Calculations on hcp In (P63/mmc) with GGA-PBEsol yield an atomic volume of 25.8 Å3/atom. Experimentally, In (I4/mmm) has a volume of 26.02 Å³/atom (diffraction).
With HSE, we obtain for vacancy-ordered double perovskite rubidium hexachlorozirconate (Fm3̄m) an atomic volume of 31.0 Å3/atom. Measurements on it find a volume of 29.29 Å³/atom (diffraction).
With PBEsol+U, we obtain for Zn2PbO4 (Fd-3m) an atomic volume of 11.8 Å3/atom.
With HSE, we obtain for ZnMnSe₂ (R3̄m) (remark: not the ground state) an atomic volume of 19.7 Å3/atom.
Calculations on W2TaMo3 (Cmm2) with EAM (force field) yield an atomic volume of 16.1 Å3/atom.
With r2SCAN+D3(BJ)-ATM, we obtain for Sc₂RbBr₇ (Cmmm) an atomic volume of 31.4 Å3/atom.
With GGA-PBEsol, we obtain for Si4C3Ge (I-42m) (at 5 GPa) an atomic volume of 12.2 Å3/atom.
With r2SCAN+D3(BJ)-ATM, we obtain for InCuPt₂ (Fm3̄m) an atomic volume of 15.4 Å3/atom.
With GGA-PBEsol, we obtain for Cu₂Ti₃ (I4/mmm) (P = 2 GPa) an atomic volume of 14.2 Å3/atom.
Calculations on PtCoSi₄ (P4/mmm) (P = 12 GPa) with LAK yield an atomic volume of 13.4 Å3/atom.
With PET-OMAD-S (machine-learned potential), we obtain for CuYTe₂ (P3m1) an atomic volume of 27.2 Å3/atom.
Calculations on ZnCdMg₂O₄ (P4̄m2) (uniaxial strain ε = -1% along [001]) with r²SCAN yield an atomic volume of 12.8 Å3/atom.
Calculations on thallium(I) sulfide (Tl₂S) (P3̄m1) with optB86b-vdW (remark: doubtful: it relaxed to a cell whose proportions differ from the given one's by over 8%) yield an atomic volume of 30.4 Å3/atom. When it is measured, the volume is 28.71 Å³/atom (diffraction).
Calculations on TiZrNi₂O₆ (R3) with GGA-PBEsol yield an atomic volume of 10.4 Å3/atom.
With r²SCAN, we obtain for CaP2N4 (Cc) an atomic volume of 11.6 Å3/atom.
Calculations on Si2CGe (P-4m2) (at 7.5 GPa) with r2SCAN+D3(BJ)-ATM yield an atomic volume of 14.1 Å3/atom.
With PET-OMat-S (machine-learned potential), we obtain for TlRbS (P3m1) an atomic volume of 36.5 Å3/atom.
Calculations on RhTiP (P6̄2m) with revTPSS yield an atomic volume of 13.5 Å3/atom.
Calculations on TaRh2Cu (Fm-3m) with SevenNet-l3i5 (machine-learned potential) yield an atomic volume of 14.6 Å3/atom.
With optB86b-vdW, we obtain for zinc-blende gallium antimonide (under biaxial strain of +1% in the (001) plane) an atomic volume of 29.6 Å3/atom.
With rev-vdW-DF2, we obtain for ZnPt₃ (P4/mmm) an atomic volume of 14.8 Å3/atom. In the lab, ZnPt3 (Pm-3m) shows a volume of 14.75 Å³/atom (diffraction).
Calculations on Sn₄S₂SeTe (Cm) with HSE yield an atomic volume of 28.0 Å3/atom.
With PET-OMAD-S (machine-learned potential), we obtain for AgCu2Al (P-6m2) an atomic volume of 13.7 Å3/atom.
Calculations on GaNaSTe (Cc) with PBEsol+D3(BJ) yield an atomic volume of 25.7 Å3/atom.
Calculations on HgMg3Se4 (P-43m) with r²SCAN yield an atomic volume of 27.0 Å3/atom.
Calculations on SrBaLi₂Sb₂ (P3̄m1) with GGA-PBEsol yield an atomic volume of 28.8 Å3/atom.
Calculations on Ir₃Rb₂CsS₆ (Cm) (under biaxial strain of -2% in the (001) plane) with HSE yield an atomic volume of 21.0 Å3/atom.
With WC, we obtain for GaHf₂Sb₃ (P4̄m2) (P = 3 GPa) an atomic volume of 21.1 Å3/atom.
With r2SCAN+SOC, we obtain for PdK₂Cl₃Br (Amm2) an atomic volume of 30.3 Å3/atom.
With GGA-PBEsol, we obtain for ScNaSSe (P3m1) an atomic volume of 23.3 Å3/atom.
Calculations on In3GaN4 (P-43m) with mBEEF yield an atomic volume of 14.5 Å3/atom.
Calculations on Ga₅AsSb₄ (Cm) with PET-MAD-S 1.6+D3(BJ) (machine-learned potential) yield an atomic volume of 27.1 Å3/atom.